DFT results

TaN (P63/mmc) / AM05 / cell volume per atom: 10.4 Å³/atom; vs observed: volume 9.89 Å³/atom (diffraction)
Ga3NO3 (P63/m), -0.5% biaxial strain in the (0001) plane / GFN1-xTB (tight binding) / cell volume per atom: 14.0 Å³/atom
ReCl6 (R-3) / r2SCAN+rVV10 / cell volume per atom: 23.6 Å³/atom
MnFePtNi (Pmmm), uniaxially strained by +1.5% along [001] / MACE-MPA-0 (machine-learned potential) / cell volume per atom: 13.1 Å³/atom
corundum-type In$_{2}$O$_{3}$ / GGA-PBE / cell volume per atom: 13.3 Å³/atom; vs observed: volume 12.61 Å³/atom (diffraction)
Al$_{6}$P$_{5}$N (P31m), (0001) plane strained biaxially by +2.4% / GGA-PBEsol / cell volume per atom: 19.0 Å³/atom
TiSe (Pnma) / GGA-PBEsol / cell volume per atom: 16.8 Å³/atom; vs observed: volume 17.56 Å³/atom (diffraction)
ZrTa$_{2}$Si$_{6}$ (C222), (010) plane strained biaxially by -0.8% / GGA-PBE / cell volume per atom: 15.1 Å³/atom